Formula  Space group  Case  observed  Theory  Remark  Maximum zone-center phonon frequency (no LO-TO splitting) [cm-1]
α-N  Pa-3  at 1.5 GPa  N2 (Pa-3) at ambient pressure: highest zone-centre phonon 2328 cm⁻¹ (Raman)  rev-vdW-DF2  without LO-TO splitting  2333
ordered Cs1.5Rb0.5Se  P-4m2  -  -  PET-MAD-S 1.6 (machine-learned potential)  without LO-TO splitting  103
D03 GaFe3  -  +2.25% shear strain between [001] and [110]  -  r2SCAN  without LO-TO splitting  300
Ir7Fe  Fm-3m  at 15 GPa  -  PBEsol  not the ground state; without LO-TO splitting  240
ZnIr2V  P4/mmm  +2% biaxial strain in the (001) plane, other dimensions held  -  r2SCAN  without LO-TO splitting  282
ZnCdMg6Se8  P4/mmm  -  -  PBEsol  without LO-TO splitting  233
CsCl-type RuTi  -  -3% uniaxial strain along [111]  -  HSE06  without LO-TO splitting  255
Zn6Ir  Fm-3m  -  -  PET-MAD-S 1.6 (machine-learned potential)  without LO-TO splitting  261
Mn3V6Ti2Hf  Immm  -1.2% biaxial strain in the (001) plane  -  PBEsol  without LO-TO splitting  308
Mo5Ta  Cmmm  -  -  HSE06  without LO-TO splitting  292
LiIrS2  P-3m1  -  -  PBEsol  without LO-TO splitting  352
CaAgRhH6  F-43m  +1.5% uniaxial strain along [001], other dimensions held  -  r2SCAN  without LO-TO splitting  1952